According to spline MEAM (force field), α-Ta (+4.5% biaxial strain in the (110) plane) has a ΔE vs. the undeformed cell of 64.47 meV per atom and a mean in-plane normal stress in the tension-positive convention of 11.30 GPa.
At the r²SCAN level, PdNi3 in Cmmm shows a density of electronic states g(E) within roughly 0.2 eV on either side of the Fermi level of 0.844 states/eV per atom, a ⟨vF⟩ of 3.307 10⁵ m/s, a near-EF spin polarization of -65.08 % and a maximum site-projected spin moment of 0.897 μB.
At the PBE level, ordered Mg0.5Zn0.5O in P3m1 (P3m1 order with 50% unlike pairs) shows a calculated electronic band gap of 1.80 eV. As measured, Mg0.5Zn0.5O (alloy, P63mc) has a band gap of 4.5 eV (film).
At the rVV10 level, ordered PbS0.5Se0.5 in P4/nmm (+2.25% shear strain between [100] and [001]) (remark: doubtful) shows a shortest S–neighbor distance in the first coordination shell of 2.998 Å.